First-principles data

Sc4ZnGa3 [R-3m] / r²SCAN / bulk elastic modulus: 84 GPa
In4Rh2Hf5 [#55] / r²SCAN / shear modulus of elasticity: 63 GPa / Young's modulus E: 163 GPa
(C4H4N2)(C2I2) [#2] / HSE06 / theoretical band gap: 3.38 eV
La2Si3O9 [#176] / Slack's formula on r2SCAN's elastic constants / κ_lat at 300 K from Slack's equation: 2.05 W/m·K
Ga4GeAs2Te [I-42m] / Boltzmann equation in r2SCAN+rVV10 / Wigner coherence term as a fraction of the total lattice thermal conductivity at 300 K (r2SCAN, Boltzmann transport): 0.72 % / anisotropy factor κ_lat(max)/κ_lat(min) at T = 300 K from the BTE with the r2SCAN meta-GGA: 1.14 / minimum over directions of the lattice thermal conductivity κ_l at 300 K from r2SCAN Boltzmann transport: 15.29 W/m·K / mean fractional phonon linewidth at T = 300 K from r²SCAN Boltzmann transport calculations: 0.68 % / isotropic average of the lattice thermal conductivity tensor at 300 K (Boltzmann transport, r2SCAN meta-GGA): 16.71 W/m·K
ordered AgGaSe0.5S1.5 [#5] / r2SCAN+rVV10 / net magnetic moment μ: 0.00 Bohr magnetons per atom
Pd2Nb [#71] / r2SCAN, at 300 K with vibrations / equilibrium volume at 300 K (r2SCAN + phonons): 15.72 Å^3/atom
BeK4As2 [#166] / HSE06 / theoretical smallest direct gap: 1.54 eV / density ρ: 2.16 g/cm³ / decomposition energy (negative if stable): -54 meV atom⁻¹
Ir2Zr2Ca [#139], (001)-oriented surface / r²SCAN / WF: 2.99 eV
CdP2 [Pna21] / HSE06 / average volume per atom: 23.5 Å^3/atom; vs measured: volume 23.07 Å³/atom (diffraction)
Ir3Ho2Nd2 [#166], (0001)-oriented surface / r²SCAN / surface energy per unit area: 0.62 J m⁻²
AgCaAs [#62] / r²SCAN / density ρ: 5.71 g/cm³ / decomposition energy (negative if stable): 32 meV atom⁻¹ / cohesive energy (E_coh): 3.48 eV/atom
VTaHf2N2 [#99] / r²SCAN / enthalpy of formation: -1.31 eV/atom
TiMgDy2O6 [#14] / r2SCAN+rVV10 / density ρ: 7.35 g/cm³ / decomposition energy (negative if stable): -21 meV atom⁻¹
Ta3BiO9 [#62] / r2SCAN+rVV10 / net magnetic moment μ: 0.00 Bohr magnetons per atom
CeBi2O4Se [P4/mmm] / r2SCAN+rVV10 / average volume per atom: 16.5 Å^3/atom
NbTiB2 [#38] / r2SCAN with the coupling to phonons / r2SCAN Sommerfeld coefficient: 5.08 mJ/(mol K²)
Bi5Sn2Ba4 [#10] / r2SCAN+rVV10 / enthalpy of formation: -0.82 eV/atom
scheelite-type SrMoO4 [I41/a], temperature: 300 / HSE06 / largest eigenvalue of the κ_l tensor at 300 K (HSE06 + BTE): 3.18 W/m·K / mean phonon thermal conductivity κ_ph at 300 K for isotopically pure material (Boltzmann transport, HSE06): 3.09 W/m·K / four-phonon scattering fraction for heat-carrying phonons at 300 K (BTE, HSE06): 9.6 % / phonon mean free path at 50% cumulative lattice thermal conductivity at 300 K (BTE, HSE06): 11.6 nm / lattice thermal conductivity κ_a at 300 K (Boltzmann transport, HSE06 hybrid functional): 3.18 W/m·K / κ_ph,b (300 K, HSE06 BTE): 3.18 W/m·K; vs measured: thermal conductivity 4.2 W/(m K) (in the basal plane, 300 K)
InTa3O9 [P21/m] / r²SCAN / net magnetic moment μ: 0.00 Bohr magnetons per atom
Cd2K2Ge2O7 [#162] / PBE0 / average volume per atom: 14.1 Å^3/atom
Sn3BaS4 [#6] / r2SCAN's bands fitted to HSE06's (with spin-orbit coupling) / HSE06 band gap of the underlying bands, including spin–orbit coupling: 1.20 eV
SnAl2Ga3Nd3O14 [#150] / r²SCAN (remark: 4f levels left out) / theoretical smallest direct gap: 4.45 eV
CrY3O6 [#148], (0001)-oriented surface / r²SCAN / surface energy per unit area: 1.46 J m⁻²
MgLi2GeTe4 [#82] / HSEsol / ε(0): 8.0
Ti2HfN2 [#71] / r2SCAN with the coupling to phonons / r2SCAN Sommerfeld coefficient: 6.39 mJ/(mol K²)
Li2Tl2GeTe4 [Ibam] / HSE06 / theoretical band gap: 0.94 eV
Sc2AlB2 [P-6m2], (10-12) surface / r²SCAN / surface energy per unit area: 1.56 J m⁻²
copper zinc silicon selenide (Cu2ZnSiSe4) [#31] / r²SCAN / density ρ: 5.28 g/cm³ / decomposition energy (negative if stable): 2 meV atom⁻¹ / cohesive energy (E_coh): 3.50 eV/atom; vs measured: density 5.22 g/cm³ (orthorhombic, experimental density)
SnPbS2 [#11] / HSE06 / theoretical smallest direct gap: 1.54 eV
VHfSi [#129] / Eliashberg theory (on r2SCAN's linear response, with PBEsol's spin-orbit correction) / Sommerfeld coefficient γ (r2SCAN, SOC-corrected where applicable): 3.06 mJ/(mol K²) / r2SCAN superconducting critical temperature from the anisotropic Eliashberg equations with any spin–orbit coupling (SOC) correction applied: 0.0 K / total EPC strength: 0.18 / superconducting transition temperature from isotropic Eliashberg theory: 0.0 K / λ × mean-squared phonon energy from r2SCAN (SOC correction included, if any): 167 meV² / logarithmic average phonon frequency ω_log in r2SCAN, including any spin-orbit correction: 25.1 meV
chalcopyrite cadmium silicon diphosphide / Boltzmann equation in r2SCAN / Wigner coherence term as a fraction of the total lattice thermal conductivity at 300 K (r2SCAN, Boltzmann transport): 0.73 % / anisotropy factor κ_lat(max)/κ_lat(min) at T = 300 K from the BTE with the r2SCAN meta-GGA: 1.10 / minimum over directions of the lattice thermal conductivity κ_l at 300 K from r2SCAN Boltzmann transport: 12.02 W/m·K / mean fractional phonon linewidth at T = 300 K from r²SCAN Boltzmann transport calculations: 0.82 % / isotropic average of the lattice thermal conductivity tensor at 300 K (Boltzmann transport, r2SCAN meta-GGA): 12.82 W/m·K / mean phonon thermal conductivity κ_ph at 300 K and 20 nm grain size calculated with the r2SCAN functional: 1.94 W/m·K; vs measured: thermal conductivity 13.6 W/(m K) (295 K)